Calculated properties

antimony(III) telluride, nanosheet | DFT-LDA | average in-plane Young's modulus of the sheet: 60.52 N/m
CuGaCl4 [#12] | MACE-MPA-0+D3(BJ) (machine-learned potential) | minimum optical phonon frequency ω_min at the Γ point (imaginary modes negative): 42.12 cm-1
CuFe [R-3m] | GGA-PBEsol | magnetic moment per atom: 1.1 μ_B/atom; vs expt.: CuFe (alloy, Fm-3m): saturation moment per atom = 1.162 μB (0 K, saturation magnetization)
SnSi6C7 [#160], +2% equibiaxial strain in (0001) | GGA-PBEsol | mean atomic volume: 11 Å³/atom
Pt2GeSi [#26] | GGA-PBEsol | mean atomic volume: 16 Å³/atom
ScInN2 [#123], sheared by +2.25% between the [100] and [001] axes | r2SCAN meta-GGA | E(ε) − E(0): 2.691 meV/atom | shearing stress: 3.176 GPa
hafnium titanate [#113], -1.2% equibiaxial strain in (001) | GGA-PBEsol | mean atomic volume: 11 Å³/atom
ScAgC2 [#129] | GGA-PBE | heat of formation: 0.2 eV per atom